Simulation summary

orthorhombic Ga3N2P [Cmc2_1] | r2SCAN | ΔHf -0.49 eV per atom
rhombohedral Pb6HgSTe6 [R3m] | WC (remark: doubtful: it includes the strain energy of another functional's geometry) | ΔHf -0.39 eV per atom
rhombohedral Co4Al3Si [R3] | r2SCAN | ΔHf -0.40 eV per atom
orthorhombic Ta3Nb2C5 [Immm] | r2SCAN-L (remark: doubtful: it includes the strain energy of another functional's geometry) | ΔHf -0.68 eV per atom
tetragonal AgLiZnGeTe4 [I-4] | BEEF-vdW (remark: doubtful: it includes the strain energy of another functional's geometry) | ΔHf -0.33 eV per atom
rhombohedral TaW2C2 [R-3m] | r2SCAN+rVV10 (remark: doubtful: it includes the strain energy of another functional's geometry) | ΔHf -0.26 eV per atom
tetragonal Sn3Pb5O8 [I4mm] | PBEsol | ΔHf -1.25 eV per atom
RbMg4P3 [R-3m] | HSE06 (remark: doubtful: it includes the strain energy of another functional's geometry) | ΔHf -0.72 eV per atom
2H-tantalum disulfide | optB86b-vdW (remark: doubtful: it includes the strain energy of another functional's geometry) | ΔHf -1.22 eV per atom; vs observed: formation enthalpy = -354 kJ/mol (powder, Kubaschewski's thermochemical tables)
rhombohedral Sc3Ir4Zn [R-3m] | AM05 (remark: doubtful: it includes the strain energy of another functional's geometry) | ΔHf -0.77 eV per atom
monoclinic Rb4OsO4 [C2/m] | mBEEF (remark: doubtful: it includes the strain energy of another functional's geometry) | ΔHf -1.36 eV per atom
Bi2SiN2O2 [P-3m1] | vdW-DF-C09 | ΔHf -0.45 eV per atom
orthorhombic ZrRhPdPt [Pmmm] | LDA | ΔHf -0.91 eV per atom
tetragonal AgSn2Sb [P4/mmm] | MACE-MPA-0 (machine-learned potential) | ΔHf 0.10 eV per atom
trigonal Sn2GeSeTe2 [P3m1] | HSE06 | ΔHf -0.23 eV per atom
orthorhombic W3Nb3Pt2 [Pmm2] | AM05 (remark: doubtful: it includes the strain energy of another functional's geometry) | ΔHf -0.17 eV per atom
trigonal RhSeBr [P3m1] | LDA | ΔHf -0.59 eV per atom
tetragonal La2Ni2SnSiN2 [P4mm] | WC | ΔHf -1.04 eV per atom
O3-NaRhO2 | PBEsol | ΔHf -1.21 eV per atom
monoclinic SbAs3Se6 [P2_1/m] | vdW-DF-C09 (remark: doubtful: it includes the strain energy of another functional's geometry) | ΔHf -0.13 eV per atom
Mg4La4CdHg3In4 [P-43m] | r2SCAN | ΔHf -0.48 eV per atom
orthorhombic PbTiSe3 [Amm2] | r2SCAN | ΔHf -0.84 eV per atom
rhombohedral Co2CuSi2 [R3m] | PET-OMat-S (machine-learned potential) | ΔHf -0.26 eV per atom
monoclinic HfZrW2C4 [P2/m] | OFR2 (remark: doubtful: it includes the strain energy of another functional's geometry) | ΔHf -0.56 eV per atom